RPBE run on V2NbB3 (space group P-3m1) finished: formation energy = -0.5 eV/atom
MACE-MPA-0+D3(BJ) (machine-learned potential) run on InGaZnO₄ (space group R3m, no. 160), neutral gallium vacancy (VGa), 28-atom supercell, elemental reference states finished: formation energy = 8.4 eV
RPBE run on CdHgZnSe3 (space group Imm2), neutral Hg vacancy, 30-atom cell (remark: doubtful: the moment doesn't fit the electron count, so bands are partly filled on this k-mesh) finished: calculated widest gap near the Fermi level = 0.607 eV, calculated gap between filled and empty levels = 0.000 eV
optB88-vdW run on ordered Sn₀.₂₅Si₀.₇₅C (space group P3m1, no. 156), substitutional boron on the carbon site (BC) (site 1 of 4), biaxially strained by -1.5% in the ordered crystal's own (0001) plane, 1 out of 16 (remark: doubtful: it includes the strain energy of another functional's geometry) finished: substitution energy = 1.6 eV
HSEsol run on InAlAsSb (space group R3m), (11-20) surface, 4.3 Å film finished: ionization energy = 5.6 eV
MACE-MPA-0 (machine-learned potential) run on SnSi₅ (space group P2/m, no. 10) finished: shear modulus (Hill average) = 37.67 GPa, Young's modulus (Hill average) = 97.10 GPa, highest zone-centre vibration of the computed cell = 425.3 cm⁻¹, Poisson's ratio (Hill average) = 0.289, Vickers hardness (empirical estimate) = 5.688 GPa, longitudinal speed of sound in a polycrystal = 6.330 km/s
PBE run on V2CN (space group P4/mmm), P substituting for C, 1 in 8 finished: substitution energy = 1.7 eV
HSE06@PBE run on NaCl-type RbH, (110) facet, film 6.3 angstroms in thickness finished: calculated band gap = 2.9 eV; vs experiment: bulk RbH (Fm-3m): optical gap = 4.91 eV (at an unstated temperature, by optical transmission)
r²SCAN run on NbV₂SnO₈ (space group Immm, no. 71) finished: net magnetic moment = 0.2 μB/atom
LDA+U run on FeOCl (space group Pmmn), sheet, 1 layer (remark: not the ground state) finished: net magnetic moment = 1.7 μB/atom
PBE run on In₂GaAs₂Sb (space group P-3m1, no. 164), at a (0001) biaxial strain of -0.8%, indices referred to the ordered structure's axes finished: density of states within about 0.4 eV of the Fermi level = 0.485 states/eV per atom
AM05 run on wurtzite-derived ZnSiN₂, (100) facet, film 7.9 angstroms in thickness finished: calculated band gap = 2.2 eV
PBEsol run on ordered Hf₀.₇₅Zr₀.₂₅Mo₂ (space group R3m, no. 160), neutral molybdenum vacancy (VMo) (site 2 of 4), supercell of 36 atoms finished: mean outward shift of the defect site's first shell of neighbours = -0.095 Å, largest shift of a host atom = 0.105 Å
r2SCAN0 run on BPS4 (space group I222), neutral P-on-S antisite, under +2.4% of biaxial strain in the (001) plane, 36-atom cell finished: calculated gap between filled and empty levels = 2.839 eV, net spin moment of the cell = 1 μB, largest spin moment on one atom = 0.367 μB
PBE run on MoSiC₂ (space group P6₃mc, no. 186) finished: volume = 12 Å³/atom
PBEsol run on TiRh (space group R-3m, no. 166), (11-20) facet, film 10.2 angstroms in thickness finished: work function = 3.9 eV